Calculated properties

Within PBE, CsCl-type caesium iodide is found to have a static relative permittivity of 9.3. As measured, CsI (Pm-3m) has a static permittivity of 6.59.
Zn2CdMgO4 [Pmm2] (-2% biaxial strain in the (100) plane) was studied in LDA (remark: doubtful), where its static relative permittivity equals 9.1.
Within PBE, rutile germanium(IV) oxide (+2% biaxial strain in the (001) plane, other dimensions held) (remark: doubtful) is found to have a static relative permittivity of 18.8. Measurements on unstrained GeO2 (P42/mnm) find a static permittivity of 14.5 (single crystal, in the basal plane, infrared reflectance).
Al2CS [P3m1] was studied in PBEsol, where its static relative permittivity equals 11.6.
Within PBE, MgZn3O4 [Amm2] (-3% uniaxial strain along [010], other dimensions held) is found to have a static relative permittivity of 8.3.
AlGaP2 [P-4m2] (+0.8% uniaxial strain along [100]) was studied in PBE, where its static relative permittivity equals 11.7.
Within PBE, In2GaP3 [Cm] (remark: doubtful) is found to have a static relative permittivity of 13.8.
Within PBEsol, α-cristobalite SiO2 [P41212] (+3.6% biaxial strain in the (001) plane) is found to have a static relative permittivity of 3.9. In experiments on unstrained SiO2 (cristobalite, P41212), the static permittivity is 3.81 (ceramic, microwave frequency).
beta-trisilicon tetranitride [P6_3/m] (+1.6% biaxial strain in the (11-20) plane) was studied in PBEsol, where its static relative permittivity equals 8.4. Experiment gives unstrained Si3N4 (P63/m) a static permittivity of 7.9 (ceramic, hot-pressed, at 10 GHz).
Within LDA, tetragonal hafnium(IV) oxide (+1.6% uniaxial strain along [100]) is found to have a static relative permittivity of 54.6. In experiments on unstrained HfO2 (phase not stated), the static permittivity is 25 (bulk value).
SnGeO4 [I-4] (on the lattice of SnSiO4) was studied in PBE, where its static relative permittivity equals 5.9.
zinc-blende aluminium arsenide (at 4 GPa) was studied in PBE+D3(BJ), where its static relative permittivity equals 10.9. When AlAs (zincblende, F-43m) at ambient pressure is measured, the static permittivity is 10.1 (300 K).